Calculated properties

compound; symmetry; system; lab value; functional; result
lithium tetrafluoroborate; No. 88; -; LiBF4 (orthorhombic): formation enthalpy -1876 kJ/mol (298.15 K); DFT (r2SCAN); formation energy from the elements -3.14 eV atom⁻¹
Ni3CdInS2; No. 166; -; -; DFT (r2SCAN); "mass per unit volume 6.88 g/cm3; atomization energy per atom 3.79 eV atom⁻¹; density of states at the Fermi level 0.40 per eV per atom"
Pa5Si3; P63/mcm; -; -; DFT (r2SCAN); formation energy from the elements -0.37 eV atom⁻¹
MgZn2-type KPb2; -; -; volume 34.44 Å³/atom (diffraction); DFT (r2SCAN); volume 35.2 Å³/atom
RaGe2Br6; No. 155; -; -; hybrid DFT (HSE06); calculated bandgap energy 1.37 eV
Ca2Ga2As; No. 164; -; -; DFT (r2SCAN); "mass per unit volume 4.20 g/cm3; decomposition energy (negative if stable) 49 meV atom⁻¹; atomization energy per atom 3.41 eV atom⁻¹; density of states at the Fermi level 0.32 per eV per atom"
CsCl-type thorium monotelluride; -; -; -; DFT (r2SCAN); intrinsic resistivity at 300 K 8.5 μΩ cm
CuAlI4; No. 82; temperature: 300, bands: hse06, carriers: holes, doping: 19; -; strained cells' levels (r²SCAN, without spin-orbit coupling); hole deformation potential 0.6 eV